First-principles data

According to PET-MAD-S 1.6+D3(BJ) (machine-learned potential), In$_{2}$PSb (P$\bar{4}$m2) has a mean atomic volume of 29.6 Å³ per atom.
According to r²SCAN, Sc$_{2}$TaNbO$_{8}$ (Cmmm) (2:2 superlattice) has a mean atomic volume of 11.9 Å³ per atom.
When V (Im-3m) is measured, the volume is 13.94 Å³/atom (diffraction). According to PBEsol, body-centered cubic V has a mean atomic volume of 13.0 Å³ per atom.
At the LDA level, Ag$_{2}$YInTe$_{4}$ (I$\bar{4}$) (1:1 superlattice) shows a mean atomic volume of 32.9 Å³ per atom.
At the PBEsol level, PdNiTe$_{2}$Se$_{2}$ (P2) (2:2 superlattice) shows a mean atomic volume of 20.8 Å³ per atom.
At the PET-OMAD-S (machine-learned potential) level, MgCdZn2Te4 (P3m1) (1 + 1 superlattice) shows a mean atomic volume of 30.8 Å³ per atom.
When NaCl (Fm-3m) is measured, the volume is 21.99 Å³/atom (293 K, diffraction). At the PBEsol level, rock-salt NaCl (Fm-3m) shows a mean atomic volume of 21.9 Å³ per atom.
At the PBEsol level, Ba2TeSe (P4/mmm) (1 + 1 superlattice) shows a mean atomic volume of 39.0 Å³ per atom.